compound; space group; system; method; remark; mean atomic volume [Å³/atom]; experimental value
hexagonal Nb4TiC3; No. 194; -; r²SCAN; -; 13.3; -
Au2CdSiS3Te; Cm; -; PBEsol; doubtful: it relaxed to a cell whose proportions differ from the given one's by over 8%; 22.8; -
triclinic C20H17ClN2O4; No. 1; under 2 GPa; r2SCAN+D3(BJ); -; 8.7; C20H17ClN2O4 (P1) at ambient pressure: volume 10.29 Å³/atom (296 K, diffraction)
tetragonal SrVMnP2; No. 119; -; PBEsol; doubtful; 17.4; -